DFT results

Crystal & Space group & Case & Method & Remark & Result & observed \\
\hline
SnCs$_2$Br$_3$I$_3$ & Fmm2 & - & PET-OMAD-S (machine-learned potential) & - & V/N 39.3 Å³/atom & - \\
In4AlP3Sb2 & R3m & (11-20) surface, 6.4 Å film & DFT-LDA & doubtful: it includes the strain energy of another functional's geometry & E$_{surf}$ 0.69 J m⁻² & - \\
A15 PtMo$_3$ & - & neutral Pt monovacancy, 32-atom cell, Pt-rich & DFT (PBEsol) & - & E$_f$ 3.58 eV & - \\
(010)-oriented SnGeO$_4$ surface & P2$_1$/c & 9.4 Å film & HSE06@PBE & - & CBM depth below vacuum 6.33 eV & - \\
SnSi$_5$Ge$_5$C & Pm & - & LAK & - & density of states within about 0.4 eV of the Fermi energy 0.080 states/eV per atom & - \\
CuO & P42/mmc & neutral Cu vacancy, 32-atom cell, Cu-rich & DFT (PBEsol) & - & E$_f$ 1.41 eV & - \\
Sn$_2$PbBaO$_6$ & Amm2 & neutral Sn monovacancy, 30-atom cell, from the pure elements & PET-OMat-S (machine-learned potential) & - & E$_f$ 6.75 eV & - \\
TiZrTe$_4$ & P2/m & - & PBE+D3(BJ) & - & density of states within about 0.2 eV of the Fermi energy 0.381 states/eV per atom & - \\
α-FeBiO$_3$ & - & neutral O monovacancy, 40-atom cell & HSE06 hybrid DFT & - & calculated largest energy gap near the Fermi level 1.695 eV; calculated E$_{LUMO}$ − E$_{HOMO}$ 1.695 eV; net spin magnetisation per cell 0.000 Bohr magnetons; maximum local spin moment 3.928 Bohr magnetons & - \\
Mo$_3$TaS$_8$ & P-6m2 & - & DFT-LDA & - & density of states within about 0.4 eV of the Fermi energy 0.186 states/eV per atom & - \\
Ag$_2$S & Pn-3m & - & HSEsol & - & calculated band gap 2.53 eV & Ag2S (P21/c): band gap 1.14 eV \\
Mo$_5$W$_3$N$_8$ & P-6m2 & - & DFT-LDA & - & density of states within about 0.4 eV of the Fermi energy 0.398 states/eV per atom & - \\
spinel CdCr2O4 & Fd-3m & Ga substituting for Cd, 1 in 4 & vdW-DF & doubtful: it includes the strain energy of another functional's geometry & substitution energy 0.38 eV & - \\
(11-20)-oriented Hg$_2$MgS$_2$Se surface & P3m1 & 8.4 Å film & HSE06 hybrid DFT & - & CBM depth below vacuum 4.19 eV & - \\
rutile-type NiF$_2$ & - & Cr dopant on a Ni site, 1 in 8 & DFT (PBEsol) & not the ground state; doubtful & net spin magnetisation per cell 16 Bohr magnetons; maximum local spin moment 2.862 Bohr magnetons & - \\
PtS$_2$ & P-3m1 & - & MACE-MPA-0+D3(BJ) (machine-learned potential) & doubtful: it relaxed to a cell whose proportions differ from the given one's by over 8% & V/N 18.3 Å³/atom & volume 18.26 Å³/atom (diffraction) \\